Computed values

When NaCuSe (Cmcm) (at 4 GPa) is calculated with DFT (PBEsol) (remark: without LO-TO splitting), the highest phonon wavenumber at q = 0 (without LO–TO splitting) is 327 cm^-1.
When Ti2Nb2N3 (I4/mmm) is calculated with DFT (PBEsol) (remark: without LO-TO splitting), the highest phonon wavenumber at q = 0 (without LO–TO splitting) is 622 cm^-1.
When ordered Ti0.5Hf0.5Zn2 (F-43m) is calculated with MACE-MPA-0 (machine-learned potential) (remark: without LO-TO splitting), the highest phonon wavenumber at q = 0 (without LO–TO splitting) is 247 cm^-1.
Experiment gives unstrained Ge (4-layer polytype, P63/mmc) a highest zone-centre phonon of 299 cm⁻¹ (powder, Raman). When 2H-Ge (+2.4% biaxial strain in the (11-20) plane) is calculated with AM05 (remark: without LO-TO splitting), the highest phonon wavenumber at q = 0 (without LO–TO splitting) is 278 cm^-1.
We ran DFT (PBEsol) on YScCu2Ge2 (P3m1) (on the lattice of YScAu2Ge2) (remark: without LO-TO splitting) and found that its highest phonon wavenumber at q = 0 (without LO–TO splitting) is 224 cm^-1.
When Mg3Sn2Te5 (C2/m) is calculated with DFT (PBEsol) (remark: without LO-TO splitting), the highest phonon wavenumber at q = 0 (without LO–TO splitting) is 206 cm^-1.
We ran hybrid DFT (HSE06) on HfCuP (P-6m2) (remark: without LO-TO splitting) and found that its highest phonon wavenumber at q = 0 (without LO–TO splitting) is 404 cm^-1.
When Ti (P6/mmm) (-1.2% uniaxial strain along [1-100]) is calculated with DFT (PBEsol) (remark: without LO-TO splitting), the highest phonon wavenumber at q = 0 (without LO–TO splitting) is 225 cm^-1.
We ran DFT (PBEsol) on K2NiF4-type Ca2SiO4 (I4/mmm) (+1% biaxial strain in the (100) plane) (remark: without LO-TO splitting) and found that its highest phonon wavenumber at q = 0 (without LO–TO splitting) is 758 cm^-1.
Measurements on unstrained HfS3 (P21/m) find a highest zone-centre phonon of 527 cm⁻¹ (298 K, Ag mode, Raman). When HfS3 (P21/m) (+2% uniaxial strain along [100]) is calculated with rVV10 (remark: without LO-TO splitting), the highest phonon wavenumber at q = 0 (without LO–TO splitting) is 492 cm^-1.
We ran PET-OMAD-S (machine-learned potential) on Zr2Ti2SnSb (I4mm) (remark: without LO-TO splitting) and found that its highest phonon wavenumber at q = 0 (without LO–TO splitting) is 283 cm^-1.
We ran DFT (PBEsol) on In3GaP3Sb (R3m) (-1.5% uniaxial strain along [1-100]) (remark: without LO-TO splitting) and found that its highest phonon wavenumber at q = 0 (without LO–TO splitting) is 348 cm^-1.
When MgCd5S2Te4 (P3m1) (at 6 GPa) is calculated with hybrid DFT (HSE06) (remark: without LO-TO splitting), the highest phonon wavenumber at q = 0 (without LO–TO splitting) is 412 cm^-1.
When BaMn2Bi2 (P-3m1) is calculated with SevenNet-0 (machine-learned potential) (remark: not the ground state; without LO-TO splitting), the highest phonon wavenumber at q = 0 (without LO–TO splitting) is 157 cm^-1.
We ran optPBE-vdW on ordered GaTe0.75Se0.25 (P3m1) (at 6 GPa) (remark: without LO-TO splitting) and found that its highest phonon wavenumber at q = 0 (without LO–TO splitting) is 305 cm^-1.
We ran DFT (r2SCAN) on SrCaY2Au4Zn4 (C2/m) (-1.2% biaxial strain in the (001) plane) (remark: without LO-TO splitting) and found that its highest phonon wavenumber at q = 0 (without LO–TO splitting) is 192 cm^-1.
We ran HSEsol on ZrTi2AlB (P4/mmm) (remark: without LO-TO splitting) and found that its highest phonon wavenumber at q = 0 (without LO–TO splitting) is 716 cm^-1.
We ran vdW-DF2 on antiperovskite Ca3SnO (Pm-3m) (+1.5% biaxial strain in the (111) plane, other dimensions held) (remark: without LO-TO splitting) and found that its highest phonon wavenumber at q = 0 (without LO–TO splitting) is 267 cm^-1.
We ran DFT (PBEsol) on ordered Hg0.75Zn0.25Te (Pm) (-3.6% uniaxial strain along [100]) (remark: without LO-TO splitting) and found that its highest phonon wavenumber at q = 0 (without LO–TO splitting) is 180 cm^-1.
When TiTa4Mo (C2/m) (-0.75% uniaxial strain along [100]) is calculated with DFT (PBEsol) (remark: without LO-TO splitting), the highest phonon wavenumber at q = 0 (without LO–TO splitting) is 239 cm^-1.
When BeZn3Se2Te2 (Pmm2) is calculated with DFT (r2SCAN) (remark: without LO-TO splitting), the highest phonon wavenumber at q = 0 (without LO–TO splitting) is 476 cm^-1.
We ran DFT (PBEsol) on Ba2MnTeO6 (Fm-3m) (+1.5% biaxial strain in the (001) plane, other dimensions held) (remark: not the ground state; without LO-TO splitting) and found that its highest phonon wavenumber at q = 0 (without LO–TO splitting) is 512 cm^-1.
We ran DFT (r2SCAN) on Mg4CuGa (I422) (-1.5% biaxial strain in the (100) plane) (remark: without LO-TO splitting) and found that its highest phonon wavenumber at q = 0 (without LO–TO splitting) is 278 cm^-1.
We ran DFT (PBEsol) on MgCu4Sn (F-43m) (+2% biaxial strain in the (001) plane) (remark: without LO-TO splitting) and found that its highest phonon wavenumber at q = 0 (without LO–TO splitting) is 302 cm^-1.
When L12 TiPt3 (on the lattice of HfPt3) is calculated with hybrid DFT (HSE06) (remark: without LO-TO splitting), the highest phonon wavenumber at q = 0 (without LO–TO splitting) is 146 cm^-1.
As measured, FeSi (cubic B20, P213) has a highest zone-centre phonon of 454 cm⁻¹ (single crystal, 4 K, far-infrared reflectivity). We ran hybrid DFT (HSE06) on CsCl-type FeSi (remark: without LO-TO splitting) and found that its highest phonon wavenumber at q = 0 (without LO–TO splitting) is 326 cm^-1.
When SrCaAuAs (F-43m) is calculated with DFT (PBEsol) (remark: without LO-TO splitting), the highest phonon wavenumber at q = 0 (without LO–TO splitting) is 161 cm^-1.
We ran DFT (r2SCAN) on In3AlP3Sb (Pmm2) (remark: without LO-TO splitting) and found that its highest phonon wavenumber at q = 0 (without LO–TO splitting) is 391 cm^-1.
We ran r2SCAN+D3(BJ)-ATM on K2Li2HfTe4 (C222) (remark: without LO-TO splitting) and found that its highest phonon wavenumber at q = 0 (without LO–TO splitting) is 386 cm^-1.
When Rb2SeI6 (Fm-3m) is calculated with PET-MAD-S 1.6 (machine-learned potential) (remark: without LO-TO splitting), the highest phonon wavenumber at q = 0 (without LO–TO splitting) is 183 cm^-1.
When Sb3AlAs4 (P3m1) is calculated with DFT (PBEsol) (remark: without LO-TO splitting), the highest phonon wavenumber at q = 0 (without LO–TO splitting) is 390 cm^-1.
When NiO2F (C2221) is calculated with DFT (r2SCAN) (remark: without LO-TO splitting), the highest phonon wavenumber at q = 0 (without LO–TO splitting) is 1075 cm^-1.